First-principles data

LaHBrI (P63mc) | PET-MAD-S 1.6+D3(BJ) (machine-learned potential) (remark: without LO-TO splitting) | highest-frequency Γ mode without LO–TO splitting: 881 1/cm
LaSeCl (Pmmn) | rVV10 | calculated E<sub>g</sub> (direct): 2.316 eV
CaSnF<sub>6</sub> (P312), external pressure of 16 GPa | PET-OMat-S (machine-learned potential) | average volume per atom: 12.4 Å³ per atom
KNaCu2Se2 (P-3m1) | mTASK | electron band mass: 0.18 mₑ
lithium hexafluorogermanate (Li<sub>2</sub>GeF<sub>6</sub>) (P-31m) | r²SCAN | average volume per atom: 9.6 Å³ per atom [expt.: Li2GeF6 (P321): volume = 10.48 Å³/atom (diffraction)]
AgCu5 (P-62m) | GGA-PBEsol | bulk resistivity at room temperature: 2.7 μΩ cm
BaZnLa<sub>2</sub>O<sub>5</sub> (Immm) | r²SCAN | theoretical density: 6.592 g/cc | mean nearest-neighbour (NN) spacing: 2.319 angstrom | lattice parameter along the a axis: 3.833 angstrom | unit cell dimension b: 6.080 angstrom | unit cell dimension c: 12.12 angstrom | avg. NN distance at the Zn site (2 neighbors): 1.916 angstrom
NaLuO<sub>2</sub> (P6<sub>3</sub>/mmc), under uniaxial strain of +2% in the [1-100] direction | HSE | calculated E<sub>g</sub> (direct): 5.181 eV
In5PSb4 (R3m) | r²SCAN | calculated bandgap energy: 0.00 eV
AlTaW<sub>4</sub> (Cmmm) | GGA-PBEsol | average DOS within approximately ±0.2 eV of the Fermi level: 0.906 states/eV per atom | Voigt–Reuss–Hill shear modulus: 79.44 GPa | Young's modulus E in the Hill approximation: 215.4 GPa | Poisson's ratio ν<sub>H</sub> in the Hill approximation: 0.355 | polycrystalline longitudinal sound velocity: 4.643 km/s | aggregate shear-wave velocity V<sub>S</sub>: 2.198 km/s
Y<sub>2</sub>PdSn (Amm2), at the lattice parameters of Y<sub>2</sub>PdGe | LDA | calculated bandgap energy: 0.00 eV
TiSn (P6<sub>3</sub>/mmc) | GGA-PBEsol | average DOS within approximately ±0.2 eV of the Fermi level: 0.729 states/eV per atom | average v<sub>F</sub>: 2.750 10⁵ m/s